First-principles data

## GeV₄O₁₀ (P4₂/mnm, tetragonal)
r2SCAN results
enthalpy of formation: -2.45 eV atom⁻¹

## PbUBr (P4/nmm, tetragonal)
r2SCAN+rVV10 results
enthalpy of formation: -0.64 eV atom⁻¹

## Cs₄FeO₄ (P4₂/n, tetragonal)
PBE results
crystallographic density Dx: 4.40 g/cm³
energy above the lowest-energy combination of other phases: 17 meV per atom
cohesive energy Ec: 3.58 eV atom⁻¹

## K₂La₂MnTe₅ (Cm, monoclinic)
r2SCAN results
crystallographic density Dx: 4.67 g/cm³
energy above the lowest-energy combination of other phases: 45 meV per atom
cohesive energy Ec: 3.90 eV atom⁻¹

## RbMn₃CrO₈ (Cm, monoclinic)
r2SCAN+rVV10 results
crystallographic density Dx: 5.17 g/cm³
energy above the lowest-energy combination of other phases: -22 meV per atom
cohesive energy Ec: 5.12 eV atom⁻¹

## GdPdGa (Pnma, orthorhombic)
PBE results
magnetic moment: 0.00 Bohr magnetons per atom

## CsUOCl₄ (P4/mcc, tetragonal)
r2SCAN results
enthalpy of formation: -2.46 eV atom⁻¹

## NiTa₃S₆ (P6₃22, hexagonal)
r2SCANh results
computed energy gap: 0.00 eV
experimental value: band gap 0 eV (metallic, no gap)

## TiPtSi (P-62m)
r2SCAN results
G-modulus: 99.9 GPa
Young's modulus of elasticity: 258 GPa

## CaCuAlN₂ (P2/m, monoclinic)
r2SCANh results
computed smallest valence-to-conduction band separation at the same k-point: 1.83 eV
crystallographic density Dx: 4.52 g/cm³
energy above the lowest-energy combination of other phases: 242 meV per atom

## Zr₂FeH₃ (P6₃/mmc, hexagonal)
r2SCAN results
crystallographic density Dx: 5.81 g/cm³
cohesive energy Ec: 3.54 eV atom⁻¹
density of states at the Fermi level: 0.414 per eV per atom

## dilithium oxalate (Li₂C₂O₄) (P1̄, triclinic), gap: HSE06, wavelength: 589, thickness: 500
an independent-particle absorption spectrum (r2SCAN, shifted to HSE06's gap) results
constringence: 49.8

## Y₂Cu₂As (Cmmm, orthorhombic)
a learned potential, on a structure that the potential relaxed and DFT didn't results
V_MLIP (MLIP-relaxed geometry, not DFT-relaxed): 19.48 Å^3/atom
E_f (MLIP energy and geometry, not DFT-relaxed): -0.644 eV atom⁻¹
energy relative to competing phases from a machine-learning potential, on a geometry optimized with the potential but not with DFT: 214 meV per atom

## SrCa₅P₄ (P2/m, monoclinic)
LAK results
cell volume per atom: 27.9 Å^3/atom

## HgZnTe₂ (P4̄m2, tetragonal)
r2SCAN results
computed energy gap: 0.47 eV

## Mg3Ti2O7 (P-1)
r2SCAN results
magnetic moment: 0.00 Bohr magnetons per atom

## Li₂EuIrIn₂ (Cmcm, orthorhombic)
r2SCAN results
cell volume per atom: 23.7 Å^3/atom

## Pb₂CdTeO₆ (C2/c, monoclinic)
r2SCAN results
enthalpy of formation: -1.27 eV atom⁻¹

## rhenium(VI) fluoride (ReF₆) (R3̄m, rhombohedral)
r2SCAN+rVV10 results
cell volume per atom: 17.7 Å^3/atom

## Ag2ReCl6 (Fm-3m)
r2SCAN results
cell volume per atom: 23.4 Å^3/atom
experimental value: Ag2ReCl6 (R-3): volume 23.19 Å³/atom (293 K, diffraction)

## NaPbSb (P6₃mc, hexagonal)
HSE06 results
computed energy gap: 0.14 eV

## Pr₃OsI₃ (P2₁/m, monoclinic)
r2SCAN+rVV10 results
remark: 4f moments left out
magnetic moment: 0.00 Bohr magnetons per atom

## Ba₂PtH₆ (I4/mmm, tetragonal)
r2SCAN results
crystallographic density Dx: 5.90 g/cm³
energy above the lowest-energy combination of other phases: 81 meV per atom
cohesive energy Ec: 3.23 eV atom⁻¹

## NaLiRe₂O₈ (C2, monoclinic)
r2SCAN results
cell volume per atom: 13.6 Å^3/atom

## YNb₂Mo₂Fe₈ (P6/mmm, hexagonal)
r2SCAN results
cell volume per atom: 14.4 Å^3/atom

## Ta3NiN (Cmcm)
r2SCAN results
crystallographic density Dx: 14.98 g/cm³
energy above the lowest-energy combination of other phases: 80 meV per atom
cohesive energy Ec: 7.37 eV atom⁻¹
density of states at the Fermi level: 0.75 per eV per atom

## KSc₂SbSe₂ (P3̄m1, trigonal)
r2SCAN results
enthalpy of formation: -1.61 eV atom⁻¹

## BiHgO2Cl (Pnma)
r2SCAN+rVV10 results
magnetic moment: 0.00 Bohr magnetons per atom

## Ca₂ScCAs (Pnma, orthorhombic)
r2SCAN+rVV10 results
magnetic moment: 0.00 Bohr magnetons per atom

## Y₄PtCd (F4̄3m, cubic)
r2SCAN results
cell volume per atom: 26.9 Å^3/atom

## Ba₃InSe₄Br (I4/mcm, tetragonal)
r2SCAN+rVV10 results
magnetic moment: 0.00 Bohr magnetons per atom

## CaY2O4 (Fd-3m)
HSE06 results
computed smallest valence-to-conduction band separation at the same k-point: 5.93 eV
crystallographic density Dx: 4.25 g/cm³
energy above the lowest-energy combination of other phases: 43 meV per atom